Simulation summary

sphalerite zinc telluride, -0.8% [111] uniaxial strain
functional: r²SCAN
a-axis length: 6.105 Å
density: 5.634 g/cm^3
average nearest-neighbor distance: 2.638 Å
smallest first-neighbour distance of tellurium: 2.638 Å
d_max from Te to its first coordination shell: 2.646 Å
strain averaged over the two transverse directions: 0.182 %
experiment: unstrained ZnTe (F-43m): a = 6.101 Å (powder, X-ray diffraction); unstrained ZnTe (sphalerite, F-43m): density 5645 kg/m³

PtLaMg in P4/nmm
functional: r²SCAN
electrical resistivity at 300 K: 33.2 μΩ cm

In2Al5As4Bi3 in R3m
functional: LDA
cell volume per atom: 27.3 Å³ per atom

Pd5FePt2 in I4/mmm
functional: PBEsol
mean density of states in a window of roughly ±0.4 eV centred on E_F: 1.243 states/eV per atom
spin polarization ratio near the Fermi energy: -22.37 %
polycrystalline shear modulus in the Voigt-Reuss-Hill approximation: 79.67 GPa
E_VRH: 213.6 GPa
maximum zone-centre vibrational frequency of the computational cell: 242.8 1/cm
highest spin magnetic moment among all atomic sites: 3.356 μB

MgGd3O in R-3m
functional: HISS
calculated electronic band gap: 0.00 eV

Rb2KTeH in P4/mmm
functional: r²SCAN
calculated electronic band gap: 2.89 eV

RhAuSe2 in R-3m
functional: MGGAC
hole effective mass (harmonic mean over directions): 0.863 m0

Co2NiSi3P6 in C2
functional: PBEsol
remark: without LO-TO splitting
highest-frequency Γ mode without LO–TO splitting: 521 1/cm

MoW5 in Cmmm
functional: PET-OMat-S (machine-learned potential)
formation energy from the elements: -0.01 eV atom⁻¹

MoNb2Hf in Cmmm
functional: BEEF-vdW
cell volume per atom: 18.5 Å³ per atom

ordered BeSiAs1.5P0.5 in C2
functional: r²SCAN
cell volume per atom: 18.3 Å³ per atom

C15 Co2Nb in Fd-3m
functional: r²SCAN
lowest ω_opt(Γ) (< 0 if imaginary): -77.96 1/cm

HgAu2GeS2Te2 in C2
functional: r²SCAN
remark: doubtful
average electron effective mass: 0.35 m0

AuAgCl6 in R-3
functional: N12
remark: without LO-TO splitting
highest-frequency Γ mode without LO–TO splitting: 296 1/cm

Li3AsSe4 in P-43m
functional: SCAN+rVV10
cell volume per atom: 23.3 Å³ per atom

gallium(I) iodide in C2/m
functional: HSE06+D3(BJ)
calculated direct band gap: 1.207 eV

HP1-silicon(IV) sulfide, at 4 gigapascals
functional: HSE06+BSE
index of refraction at 589 nm (excitons included): 2.459

orthorhombic NiGe in Pnma, +3% uniaxial strain along [010]
functional: r²SCAN
a-axis length: 5.225 Å
cell parameter along the b axis: 3.569 Å
lattice constant c: 5.746 Å
density: 8.142 g/cm^3
average nearest-neighbor distance: 2.326 Å
smallest first-neighbour distance of nickel: 2.326 Å
experiment: NiGe (Pnma): a = 5.4, b = 3.45, c = 5.85 Å (powder, X-ray diffraction, on the paper's own axes)

ordered Mo0.25W0.75Te2 in P-6m2
functional: r2SCAN+rVV10
lowest ω_opt(Γ) (< 0 if imaginary): 72.20 1/cm

NiSrBr6 in R-3m, in the RaNiBr6 lattice
functional: r²SCAN
lowest ω_opt(Γ) (< 0 if imaginary): -30.76 1/cm

CaZn3SeTe3 in R3m, +1.6% biaxial strain in the (0001) plane, other dimensions held
functional: HSE06
calculated electronic band gap: 2.12 eV

Co4RhHf in F-43m
functional: LDA
mean density of states in a window of roughly ±0.2 eV centred on E_F: 1.440 states/eV per atom
spin polarization ratio near the Fermi energy: -64.71 %
highest spin magnetic moment among all atomic sites: 1.400 μB

Y4AlGa3O12 in P-1
functional: PBEsol
average electron effective mass: 0.49 m0

ordered Ba0.5Sr0.5Ga2O4 in P-31m
functional: PBEsol
average electron effective mass: 0.34 m0

Nd2AuZnSi2 in P-6m2, at 6 GPa
functional: HSE03
remark: doubtful: the run may have ended in a false, metastable or unconverged electronic or spin state
total magnetic moment per atom: 1.22 Bohr magnetons per atom

ScZn2Al3 in P6/mmm
functional: HSE03
mean density of states in a window of roughly ±0.2 eV centred on E_F: 0.343 states/eV per atom

rubidium aluminate in I-42d
functional: N12
formation energy from the elements: -2.51 eV atom⁻¹

HfRuNiSi2 in I-4m2
functional: GAM
bulk modulus: 223 GPa

Na2AlI3 in Immm
functional: PBEsol
remark: doubtful
average electron effective mass: 0.32 m0

CSe in Pnma, at 1.5 gigapascals
functional: rVV10
cell volume per atom: 22.2 Å³ per atom

VCsOBr4 in C2
functional: r²SCAN
formation energy from the elements: -1.64 eV atom⁻¹

Y3MgN in Pm-3m, +3% biaxial (001) strain at constant perpendicular cell length
functional: rMGGAC
calculated electronic band gap: 0.00 eV